CsCuS [Cmcm], element: Cu; r2SCAN, harmonic; r2SCAN frequency of the lowest optical mode at Γ (negative values denote imaginary frequencies) 32 cm-1; frequency of the top phonon branch at Γ at the r2SCAN level, ignoring LO-TO splitting 417 cm-1; softest cell-doubling zone-boundary phonon in r2SCAN (imaginary frequencies given as negative) -17 cm-1; largest imaginary phonon frequency (r2SCAN, given as negative, 0 if none) -17 cm-1; r²SCAN maximum phonon frequency ω_max 426 cm-1
ZrICl [P3m1]; r2SCAN+rVV10; ρ_calc 5.39 g cm⁻³; signed distance to the hull of all other phases (positive above) 225 meV per atom; cohesion energy 4.23 eV/atom; total DOS at the Fermi energy 0.41 per eV per atom
Hg3TiMoO2F8 [Pc]; r2SCAN with independent particles and HSE06's gap, at long wavelengths; Δn(ω→0) in the IPA 0.418; zero-frequency IPA refractive index n(0) 2.00
CaWO4 [I41/a]; DFT-r2SCAN; static relative permittivity 10.3 [lab value: static permittivity = 10.7 (powder, microwave permittivity measurement)]
ThGa2C2 [P-3m1]; vdW-DF3-opt2; formation energy 0.15 eV/atom
β-Lu2Si2O7; DFT-r2SCAN; volume 12.5 Å^3/atom [lab value: volume = 12.51 Å³/atom (293 K, diffraction)]
Ta3B2S2 [P-6m2]; DFT-r2SCAN; ρ_calc 11.65 g cm⁻³; signed distance to the hull of all other phases (positive above) 266 meV per atom; cohesion energy 6.80 eV/atom; total DOS at the Fermi energy 0.37 per eV per atom
KBiTe2 [R-3m]; DFT-r2SCAN; largest principal effective mass of holes 20.957 m_e; VB1–VB2 splitting at the VBM 0.49 eV; complexity factor N_v*K* for electrons 1.8